dugganite-type Pb3Zn3V2TeO14: calculated and measured properties

Lattice constant c. Calculations give 5.19 Å with DFT-r2SCAN. Experiment gives 5.186 Å (trigonal, X-ray diffraction).

Lattice constant a. Calculations give 8.636 Å with DFT-r2SCAN. Experiment gives 8.608 Å (trigonal, X-ray diffraction).

Density. Calculations give 6.42 g/cm³ with r2SCAN+rVV10, 6.18 g/cm³ with DFT-HSE06 and 6.3 g/cm³ with DFT-r2SCAN. Measurements give 6.374 g/cm³ (trigonal, polycrystal, X-ray density) and 6.343 g/cm³ (trigonal, X-ray density).

Band gap. Calculations give 4.83 eV with GW (G0W0@r2SCAN), 4.85 eV with DD-r2SCANH with spin-orbit coupling, 4.31 eV with DFT-HSE06, 3.49 eV with DFT-r2SCAN and 3.37 eV with r2SCAN+rVV10. Experiment gives 3.68 eV (trigonal).

Volume. Calculations give 14.58 Å³/atom with DFT-r2SCAN, 14.84 Å³/atom with DFT-HSE06 and 14.29 Å³/atom with r2SCAN+rVV10. Experiment gives 14.47 Å³/atom (293 K, diffraction).